Within r2SCAN, Li2PtSi3 in Cmcm, No. 63 is found to have a formation energy per atom of -0.37 eV/atom. Within r2SCAN+rVV10, BaSrPtTe in F-43m is found to have a volume of 30.5 Å³/atom. monoclinic lithium stannate was studied in HSE06, where its calculated minimum direct band gap equals 5.22 eV. Within r2SCAN+rVV10, against HSE06's band edges, a H interstitial in Ca2AsI in R-3m, No. 166 is found to have a donor ionization energy of 0.95 eV, an acceptor level above the VBM of 1.24 eV and a deepest defect energy level (above the VBM or below the CBM, whichever is closer) of 0.95 eV. primitive tetragonal YRh4B4 was studied in r2SCAN, where its formation energy per atom equals -0.64 eV/atom. CsTlF2 in P2_1/m, No. 11 was studied in r2SCAN+rVV10, where its calculated density equals 6.56 g/cc, its signed distance to the hull of all other phases (positive above) equals 31 meV atom⁻¹ and its E_coh equals 3.60 eV/atom. Within r2SCAN, a (101)-oriented RaPd2P2 surface in P4/nmm, No. 129 is found to have a vacuum work function of 4.16 eV. Within LDA, AlP on Si3Ge at +1% strain, cation first (remark: positive if it keeps its carrier in the second material) is found to have a valence-band discontinuity ΔE_V of 1.20 eV and a ΔE_c of -0.159 eV. Within r2SCAN+rVV10, Cu2SiSe3 in C2, No. 5 is found to have a magnetic moment per atom of 0.00 μ_B/atom. Within rev-vdW-DF2, Zr2BBr2 in R-3m is found to have a volume of 20.9 Å³/atom. Within r2SCAN, Mn3Fe6Ga3Ge2 in P-6m2, No. 187 is found to have a formation energy per atom of -0.03 eV/atom. Within r2SCAN, MgZrN2 in P3m1, No. 156 is found to have a shear modulus G of 73.7 GPa and a Young's modulus (Y) of 194 GPa. KNb2S4 in Pmm2, No. 25 was studied in r2SCAN, where its formation energy per atom equals -1.45 eV/atom. potassium tetrabromoplatinate(II) in P4/mmm, No. 123 was studied in r2SCAN+rVV10, where its formation energy per atom equals -1.27 eV/atom. In experiments on it, the formation enthalpy is -915.2 kJ/mol (298.15 K, National Bureau of Standards selected thermochemical value). Within r2SCAN, magnesite (MgCO3) in R-3c is found to have a calculated minimum direct band gap of 6.42 eV. Within r2SCAN, LiNiF4 in C2/m is found to have a formation energy per atom of -2.39 eV/atom.